DFT results

Task: estimate the PET-OMAD-S (machine-learned potential) result for RuIr (P-3m1) (remark: without LO-TO splitting).
Answer: highest phonon wavenumber at q = 0 (without LO–TO splitting) 259 cm⁻¹

Task: estimate the PBE+SOC result for CsCl-type TiRu.
Answer: D(E) averaged from about 0.2 eV below to about 0.2 eV above E_F 0.253 states/eV per atom and mean carrier speed at the Fermi energy 7.309 10⁵ m/s

Q: What does EAM (force field) give for C15 ZrMo2 (5 GPa)?
A: The average volume per atom is 18 Å³ per atom.
When ZrMo2 (Fd-3m) at ambient pressure is measured, the volume is 18.15 Å³/atom (diffraction).

Task: estimate the PET-MAD-S 1.6 (machine-learned potential) result for TiMoN2 (Imm2) (remark: without LO-TO splitting).
Answer: highest phonon wavenumber at q = 0 (without LO–TO splitting) 593 cm⁻¹

Task: estimate the GW (G₀W₀@PBE) result for rock salt cesium fluoride (Fm-3m) (4 GPa).
Answer: theoretical direct band gap 8.299 eV

Task: estimate the PBEsol result for TiRuPtSi2 (I-4m2).
Answer: bulk modulus K 200 GPa

Task: estimate the r2SCAN result for Hf3TiN4 (Pm-3m).
Answer: average volume per atom 11 Å³ per atom

Task: estimate the SCAN result for HgBr2 (mercury(II) bromide) (R-3m) (at the lattice parameters of CdBr2).
Answer: theoretical direct band gap 2.048 eV
In experiments on unstrained HgBr2 (Cmc21), the band gap is 3.5 eV (end member of Hg(BrxI1-x)2).

Q: What does PET-OMAD-S (machine-learned potential) give for CuY (Pm-3m)?
A: The G_H is 33.67 GPa, the Hill-averaged Young's modulus is 87.45 GPa, the elastic stiffness constant C11 is 111.9 GPa, the elastic stiffness constant C12 is 52.62 GPa, the elastic stiffness constant C44 is 36.68 GPa and the Hill-averaged Poisson ratio is 0.299.
Experiment gives CuY (Pm-3m) a C11 of 113.4 GPa (300 K, experiment quoted from Morris et al. 2004), a C12 of 48.4 GPa (300 K, experiment quoted from Morris et al. 2004), a C44 of 32.3 GPa (300 K, experiment quoted from Morris et al. 2004) and a Poisson's ratio of 0.3 (from measured elastic constants).

Task: estimate the PET-OMAD-S (machine-learned potential) result for rock salt titanium mononitride (7.5 GPa).
Answer: aggregate compressional wave velocity V_P 9.554 km s⁻¹, transverse elastic wave velocity in the polycrystal 5.464 km s⁻¹ and Debye characteristic temperature from elastic data 867.5 K
When TiN (B1, Fm-3m) at ambient pressure is measured, the Debye temperature is 636 K (calorimetric, computed per mole of metal atoms, not per mole of all atoms, low-temperature specific heat). When TiN (Fm-3m) at ambient pressure is measured, the longitudinal speed of sound is 9.4 km/s (Brillouin scattering) and the transverse speed of sound is 5.72 km/s (Brillouin scattering).

Q: What does PBEsol give for Hf2Ge (I4/mcm) (+1.5% biaxial strain in the (001) plane, other dimensions held)?
A: The mean nearest-neighbour distance is 2.767 Å, the shortest Hf–neighbor distance in the first coordination shell is 2.835 Å and the longest Hf–neighbour distance in the first coordination sphere is 3.551 Å.

Task: estimate the PBEsol result for B2 MgAg (Pm-3m).
Answer: D(E) averaged from about 0.2 eV below to about 0.2 eV above E_F 0.280 states/eV per atom, mean carrier speed at the Fermi energy 12.71 10⁵ m/s, direction-averaged Drude plasma frequency 8.507 eV and direction-averaged ρλ 9.126 10⁻¹⁶ Ω m²

Task: estimate the PET-OMat-S (machine-learned potential) result for Mo2TaWN2 (P4mm) (remark: without LO-TO splitting).
Answer: highest phonon wavenumber at q = 0 (without LO–TO splitting) 591 cm⁻¹

Q: What does r2SCAN give for ordered Ta0.5Nb0.5W (F-43m) (at the lattice parameters of TaW2Mo)?
A: The electron-phonon coupling constant λ is 0.402.

Task: estimate the PET-MAD-S 1.6 (machine-learned potential) result for ordered Al0.5In0.5 (P4/mmm) (remark: doubtful: it relaxed to a cell whose proportions differ from the given one's by over 8%).
Answer: average volume per atom 21 Å³ per atom

Task: estimate the PBEsol result for half-Heusler magnesium silver antimonide.
Answer: mass per unit volume 6.223 g/cm3, mean nearest-neighbour distance 2.802 Å, a-axis lattice constant 6.472 Å and mean distance d_avg of the 8 nearest atoms from the Ag site 2.802 Å

Q: What does PBEsol give for B1 calcium telluride (0.5 GPa)?
A: The bulk modulus K is 43 GPa.
Experimentally, CaTe (rocksalt, Fm-3m) at ambient pressure has a bulk modulus of 41.8 GPa.

Q: What does PBEsol give for TiP-type zirconium monoarsenide (biaxial ε_∥ = -1%, (0001) plane)?
A: The theoretical energy gap is 0.0 eV.
Experimentally, unstrained ZrAs (P63/mmc) has a band gap of 0 eV (metallic, no gap).

Task: estimate the PBEsol result for NaAg3Cl4 (Pm-3m).
Answer: mass per unit volume 4.961 g/cm3, mean nearest-neighbour distance 2.734 Å, a-axis lattice constant 5.468 Å, mean Ag–neighbor distance (6 nearest neighbors) 2.734 Å and mean Na–neighbor distance (6 nearest neighbors) 2.734 Å

Q: What does PET-OMAD-S (machine-learned potential) give for MoVC2 (R-3m)?
A: The enthalpy of formation is -0.2 eV/atom.

Task: estimate the PBEsol result for rock salt lanthanum phosphide (Fm-3m).
Answer: Hill-averaged Poisson ratio 0.251, aggregate compressional wave velocity V_P 5.148 km s⁻¹, transverse elastic wave velocity in the polycrystal 2.968 km s⁻¹ and Debye characteristic temperature from elastic data 328.3 K

Task: estimate the PET-OMAD-S (machine-learned potential) result for GaBPSb (P3m1) (biaxial ε_∥ = +3%, (0001) plane).
Answer: average volume per atom 20 Å³ per atom

Task: estimate the PBEsol result for Os2Al3 (I4/mmm).
Answer: ab-plane electron-phonon resistivity at 300 K 10.68 uOhm cm, phonon-limited electrical resistivity ρ_c at 300 K 42.48 uOhm cm, electron-phonon coupling constant λ 0.241 and mean free path l_e of conduction electrons at 300 K 11.07 nm

Q: What does PBEsol give for TiNbN2 (P-3m1)?
A: The elastic stiffness constant C33 is 645.8 GPa, the elastic stiffness constant C44 is 117.8 GPa, the Hill-averaged Poisson ratio is 0.276, the aggregate compressional wave velocity V_P is 8.711 km s⁻¹, the transverse elastic wave velocity in the polycrystal is 4.846 km s⁻¹ and the Debye characteristic temperature from elastic data is 748.5 K.

Q: What does PBE give for SiC (silicon carbide) (P3m1)?
A: The theoretical energy gap is 1.8 eV.
In experiments on SiC (phase not stated), the band gap is 3.1 eV (polytype with 50% hexagonality).

Task: estimate the r2SCAN+SOC result for TaWMoC2 (R3m) (remark: doubtful: it includes the strain energy of another functional's geometry).
Answer: enthalpy of formation -0.2 eV/atom

Q: What does MACE-MPA-0 (machine-learned potential) give for HfTaC2 (P4/mmm) (SL with (m, n) = (1, 1))?
A: The bulk modulus K is 329 GPa.

Task: estimate the PBEsol result for wurtzite beryllia.
Answer: a-axis lattice constant 2.689 Å, unit cell dimension c 4.366 Å, mass per unit volume 3.039 g/cm3 and mean nearest-neighbour distance 1.642 Å
As measured, it has a = 2.698, c = 4.379 Å (wurtzite) and a density of 3.01 g/cm³ (theoretical density).

Task: estimate the SevenNet-l3i5 (machine-learned potential) result for cuprite dicopper oxide (4 GPa).
Answer: average volume per atom 13 Å³ per atom
Measurements on Cu2O (Pn-3m) at ambient pressure find a volume of 12.96 Å³/atom (diffraction).

Q: What does r2SCAN give for Ca2ZnP2 (I4/mmm)?
A: The hole effective mass m_h* harmonically averaged over directions is 0.429 m0.

Task: estimate the GW (G₀W₀@PBE) result for c-boron arsenide (biaxial ε_∥ = -1.2%, (110) plane).
Answer: theoretical energy gap 1.6 eV
Measurements on unstrained BAs (zincblende, F-43m) find a band gap of 1.82 eV.

Q: What does PET-MAD-S 1.6 (machine-learned potential) give for AlTaCN (P3m1) (remark: without LO-TO splitting)?
A: The highest phonon wavenumber at q = 0 (without LO–TO splitting) is 772 cm⁻¹.